DFT results

Sr2ZrTiO6 (space group I4/m) was studied in r2SCAN meta-GGA, where its volume equals 13 Å³/atom.

cubic antiperovskite BiCa₃N was studied in DFT-LDA, where its calculated band gap equals 0.3 eV.

Measurements on MoSi2 (I4/mmm) find a volume of 13.42 Å³/atom (diffraction). alpha-MoSi₂ was studied in DFT (PBEsol), where its volume equals 13 Å³/atom.

orthorhombic ordered Ge₀.₅Si₀.₅O₂ (space group No. 65) (using the SnSiO₄ cell parameters) was studied in DFT (PBEsol), where its mean electron mass equals 0.21 m_e.

Within DFT (PBEsol), MgO ((111) plane strained biaxially by +1.6%, remaining dimensions unchanged) is found to have an energy relative to the unstrained cell of 5.956 meV/atom and a mean in-plane stress, positive in tension of 6.146 GPa.

rhombohedral Sn₂SiC (space group No. 160) was studied in MACE-MPA-0 (machine-learned potential), where its volume equals 21 Å³/atom.

Within r²SCAN+D3(BJ), trigonal VGaRb₄F₁₂ (space group No. 164) (under uniaxial strain of -3% in the [0001] direction) (remark: doubtful) is found to have a hole mass (harmonic mean over directions) of 6.631 m_e.

tetragonal NiCoSi₂ (space group No. 123) was studied in DFT (PBE), where its lattice constant a equals 2.800 Å, its lattice constant c equals 5.612 Å, its density equals 6.558 g/cm³ and its mean distance to the nearest neighbour equals 2.418 Å.